{"compound": "rutile TiO2", "space_group": "P42/mnm", "system": "+2.25% biaxial strain parallel to (001), zero out-of-plane strain", "method": "GFN1-xTB (tight binding)", "remark": "without LO-TO splitting", "highest optical phonon frequency at Γ [1/cm]": 617, "expt.": "unstrained TiO2 (rutile, P42/mnm): highest zone-centre phonon = 826 cm⁻¹ (B2g, highest Raman-active mode)"}
{"compound": "BiGaSeTe2", "space_group": "R3m", "method": "PET-OMat-S+D3(BJ) (machine-learned potential)", "remark": "without LO-TO splitting", "highest optical phonon frequency at Γ [1/cm]": 167}
{"compound": "WReS2Te2", "space_group": "P-6m2", "method": "rev-vdW-DF2", "remark": "without LO-TO splitting", "highest optical phonon frequency at Γ [1/cm]": 398}
{"compound": "alpha-CsCl", "space_group": "Pm-3m", "method": "LAK", "remark": "without LO-TO splitting", "highest optical phonon frequency at Γ [1/cm]": 101, "expt.": "CsCl (Pm-3m): highest zone-centre phonon = 101 cm⁻¹ (film, far-infrared transmission)"}
{"compound": "tetragonal InRuSn4", "space_group": "I4/mcm", "method": "SevenNet-l3i5 (machine-learned potential)", "remark": "without LO-TO splitting", "highest optical phonon frequency at Γ [1/cm]": 143}
{"compound": "trigonal Cd4SSe2Te", "space_group": "P3m1", "system": "+2% (0001) biaxial strain", "method": "DFT (PBEsol)", "remark": "without LO-TO splitting", "highest optical phonon frequency at Γ [1/cm]": 265}
{"compound": "orthorhombic SnSiO4", "space_group": "Cmmm", "method": "CHGNet 0.3.0 (machine-learned potential)", "remark": "without LO-TO splitting", "highest optical phonon frequency at Γ [1/cm]": 794}
{"compound": "trigonal InAlPSb", "space_group": "P3m1", "method": "PET-OMat-S (machine-learned potential)", "remark": "without LO-TO splitting", "highest optical phonon frequency at Γ [1/cm]": 324}